DFT results

| Crystal | Space group | System | observed | Method | Result |
|---|---|---|---|---|---|
| Ti2NbAl3 | #65 | - | - | PBEsol | lowest zone-center optical phonon frequency (negative if imaginary) 215.3 1/cm; electron-phonon coupling constant λ 0.475; electron mean free path (EMFP) at 300 K 5.577 nm |
| SrMgCu2Zn2 | P-3m1 | - | - | HSE06 | K0 50 GPa |
| ZrIr2Ga | I4/mmm | - | - | HSE06 | atomic volume 15.7 Å3/atom |
| fluorite-type NiSi2 | - | +3.6% biaxial strain in the (111) plane | unstrained NiSi2 (Fm-3m): volume = 13.17 Å³/atom (diffraction) | r²SCAN | atomic volume 13.7 Å3/atom |
| BaZnInSn | #160 | - | - | PBEsol | DOS within ~0.2 eV of EF 0.500 states/eV per atom; average Fermi velocity 5.112 10⁵ m/s; G_VRH 15.95 GPa; polycrystalline Young's modulus (Hill) 42.04 GPa; elastic constant C11 66.33 GPa; elastic constant C12 33.08 GPa |
| CsYHgF6 | #149 | +2% uniaxial strain along [0001], other dimensions held | - | HSE12+SOC | theoretical direct band gap 5.906 eV |
| Co2VSi2 | #139 | - | - | PBEsol | lowest zone-center optical phonon frequency (negative if imaginary) 133.1 1/cm |
| MgY3GaSi | I4/mmm | - | - | MS-B86bl | formation energy -0.40 eV atom⁻¹ |
| PtZn2 | #139 | on the lattice of PtAu2 | - | r²SCAN | product of resistivity and electron mean free path along the c direction 7.481 10⁻¹⁶ Ω m² |
| Al2Ti4O11 | #2 | - | - | rVV10 | orientationally averaged effective hole mass (harmonic average) 4.160 m0; G_VRH 27.22 GPa; polycrystalline Young's modulus (Hill) 67.52 GPa; VRH Poisson's ratio 0.240 |
| RbCsTe | #129 | - | - | PBEsol | atomic volume 48.2 Å3/atom |
| Li2Tl2STe2Se | #5 | - | - | PBEsol | formation energy -0.50 eV atom⁻¹ |